First-principles data

Measurements on AlN (P63mc) find a volume of 10.43 Å³/atom (diffraction). At the PET-OMat-S (machine-learned potential) level, rock-salt AlN shows a V/N of 8.4 Å³ per atom.
At the HSE06 level, the Ag3 Au2 (100) surface (space group Fdd2) (9.7-Å-thick slab) shows an E_vac − E_F of 4.65 eV.
According to PBEsol, the Ag2 I4 Te1 (101) surface (space group I4/m) (11.0-Å-thick slab) has a surface energy γ of 0.09 J/m^2.
According to PBEsol, the Ag5 Pd2 (001) surface (space group C2/c) (7.3-Å-thick slab) has an E_vac − E_F of 4.51 eV.
According to PBEsol, Cl substituting for Se in Pd5HgSe (space group P4/mmm) (1 in 4) has a N(E) within ~0.4 eV of E_F of 0.442 states/eV per atom.
At the r2SCAN+SOC level, a neutral B interstitial in Mg2Th (space group Fd-3m) (24-atom cell) shows a N(E) within ~0.4 eV of E_F of 0.828 states/eV per atom.
At the r2SCAN level, the (110) surface of CoPtZn2 (space group Fm-3m) (6.2 Å film) shows a N(E) within ~0.2 eV of E_F of 0.469 states/eV per atom and a highest spin magnetic moment among all atomic sites of 1.867 μ_B.
According to HSE06, a neutral Al-on-In antisite (site 3 of 3) in In3Ga4AlAs8 (space group Amm2) (32-atom cell) has a calculated maximum gap around the Fermi energy of 1.013 eV and a calculated occupied-unoccupied gap of 1.013 eV.